Simulation summary

Formula	Symmetry	Case	Theory	Remark	Result	experimental value
Ag2CdGeSeTe3	Cm, #8	+1% uniaxial strain along [100]	DFT (r2SCAN)	-	lowest optical phonon frequency at Γ (imaginary shown as negative) 27.38 cm^-1	-
MgSnTe	F-43m, #216	-	DFT (r2SCAN)	-	formation enthalpy 0.16 eV per atom	-
Ag2Se2Sr	P-3m1, #164	-	vdW-DF2	-	volume per atom 27.8 Å^3/atom	-
ordered Zr0.5Ti0.5TaB2	Pmm2, #25	-	hybrid DFT (HSE06)	doubtful: it includes the strain energy of another functional's geometry	formation enthalpy -0.89 eV per atom	-
KNaCu2Se2	P-3m1	-3% biaxial strain in the (0001) plane, other dimensions held	LDA (VWN)	doubtful: the gap is so narrow that the bands may be crossed or inverted	calculated minimum direct band gap 0.090 eV	-
AuCl3Cs4	Pm-3m, #221	-	DFT (PBEsol)	-	formation enthalpy -1.53 eV per atom	-
Zr4CN	Cmmm	+2% biaxial strain in the (010) plane	optB86b-vdW	-	near-Fermi-level density of states (DOS, window half-width ≈ 0.2 eV) 0.627 states/eV per atom; energy difference ΔE with respect to the unstrained lattice 13.60 meV atom⁻¹; mean in-plane normal stress in the tension-positive convention 6.592 GPa	-
TiS	P63/mmc	-2.4% uniaxial strain along [1-100]	DFT (r2SCAN)	-	near-Fermi-level density of states (DOS, window half-width ≈ 0.2 eV) 0.532 states/eV per atom; mean Fermi velocity ⟨vF⟩ 2.785 10⁵ m/s; energy difference ΔE with respect to the unstrained lattice 3.437 meV atom⁻¹; uniaxial tensile stress (negative in compression) -3.806 GPa	-
inverse spinel Cd2O4Sn	Imma, #74	-	rev-vdW-DF2	-	volume per atom 14.7 Å^3/atom	Cd2O4Sn (Pbam): volume 12.51 Å³/atom (diffraction)
La2NaO6Ta	P2_1/c, #14	+0.75% shear strain between [010] and [100]	hybrid DFT (HSE06)	without LO-TO splitting	top zone-centre optical mode 750 cm^-1	-
MnSe	R-3m, #166	-	sX-LDA	-	calculated energy band gap 2.36 eV	MnSe (NaCl type, Fm-3m): band gap 2.5 eV
ordered Cd0.25Hg0.25Zn0.5Te	P3m1, #156	-	DFT (r2SCAN)	-	volume per atom 31.9 Å^3/atom	-
Mo3TaTi2	Cmmm, #65	-	r2SCAN+SOC	-	formation enthalpy -0.07 eV per atom	-
B4Ni3Rh3Sc2	Cmmm, #65	-	PET-OMat-S (machine-learned potential)	-	θD from elastic constants 565.1 K	-
Pb3SnSe4	P4/mmm	-	r2SCAN+SOC	-	volume per atom 28.8 Å^3/atom	-
Mn3Si	Pm-3n	-	PET-OMat-S (machine-learned potential)	-	VRH shear modulus G 122.0 GPa; Young's modulus E in the Hill approximation 303.8 GPa; C11 374.3 GPa; C12 111.1 GPa; C44 115.9 GPa; Poisson's ratio (Hill) 0.245	-
KGaSe2	C2/c	+1.6% biaxial strain in the (001) plane	DFT (r2SCAN)	-	lowest optical phonon frequency at Γ (imaginary shown as negative) 24.08 cm^-1; average electronic part of the relative permittivity 4.114; direction-averaged n(0) 2.028	-
ordered BaSe0.25Te0.75	Pmmm, #47	at 6 GPa	DFT (PBEsol)	doubtful	static k value 12.4	-
C3Si2Ti	P3m1, #156	-0.5% biaxial strain in the (10-10) plane	hybrid DFT (HSE06)	-	calculated energy band gap 1.98 eV	-
ordered In0.75Ga0.25Te0.5Se0.25S0.25	Cm, #8	-	MS0	-	calculated energy band gap 0.80 eV	-
Ca2Pd3As	R-3m	-	hybrid DFT (HSE06)	-	near-Fermi-level density of states (DOS, window half-width ≈ 0.2 eV) 0.473 states/eV per atom	-
sphalerite (SZn)	-	-2% biaxial strain in the (111) plane	PET-MAD-S 1.6 (machine-learned potential)	-	volume per atom 19.0 Å^3/atom	unstrained SZn (F-43m): volume 19.78 Å³/atom (diffraction)
Cl6Cs2Pu	P-3m1, #164	-	PBEsol+U+SOC	-	magnetic moment per atom 0.41 Bohr magnetons per atom	-
Na2SnF6	P-31m	-	DFT (PBEsol)	-	C33 67.90 GPa; C44 31.98 GPa; Poisson's ratio (Hill) 0.274; aggregate compressional wave velocity VP 4.410 km s⁻¹; transverse sound velocity vt of the polycrystalline aggregate 2.459 km s⁻¹; θD from elastic constants 339.8 K	-